Computed values

SevenNet-l3i5 (machine-learned potential) run on WAl₃ (#221) finished: mean atomic volume = 14.9 A^3/atom
PBEsol run on marcasite-type osmium diphosphide finished: mean atomic volume = 14.5 A^3/atom [expt.: volume 14.64 Å³/atom (diffraction)]
r2SCAN+D3(BJ) run on Zr2TiTe6 (P-3m1) finished: mean atomic volume = 29.4 A^3/atom
PBEsol+U run on BeAg2TiO4 (I-42m) finished: mean atomic volume = 11.9 A^3/atom
AM05 run on Nb₅Pd (#65), (010) plane strained biaxially by +2% finished: mean atomic volume = 17.5 A^3/atom
optPBE-vdW run on B₂NAs (#31) finished: mean atomic volume = 9.8 A^3/atom
r2SCAN run on ZrSc₇Sb₄ (#121) finished: mean atomic volume = 23.2 A^3/atom
SCC-DFTB (tight binding) run on face-centered cubic elemental silver, +2% strain applied along the [110] axis finished: mean atomic volume = 19.3 A^3/atom [expt.: unstrained Ag (Fm-3m): volume 16.87 Å³/atom (diffraction)]
PBEsol run on ordered HgS₀.₂₅Se₀.₅Te₀.₂₅ (#123) finished: mean atomic volume = 23.6 A^3/atom
vdW-DF-cx run on ZnTl₂ (#140) finished: mean atomic volume = 24.2 A^3/atom
r2SCAN run on In₃Al₂GaSb₆ (#12) finished: mean atomic volume = 25.9 A^3/atom
PBEsol run on SnSTe (#24) finished: mean atomic volume = 32.8 A^3/atom
AM05 run on rock-salt NaCl (Fm-3m) finished: mean atomic volume = 23.1 A^3/atom [expt.: volume 22.42 Å³/atom (295 K, diffraction)]
PBEsol run on NaAg₂TiF₇ (#8) finished: mean atomic volume = 13.0 A^3/atom
PET-MAD-S 1.6 (machine-learned potential) run on InBSb₂ (#115), -0.8% strain applied along the [001] axis finished: mean atomic volume = 25.5 A^3/atom
r2SCAN+rVV10 run on molybdenum diphosphide (MoP₂) (#36), (100) plane strained biaxially by +1% finished: mean atomic volume = 14.9 A^3/atom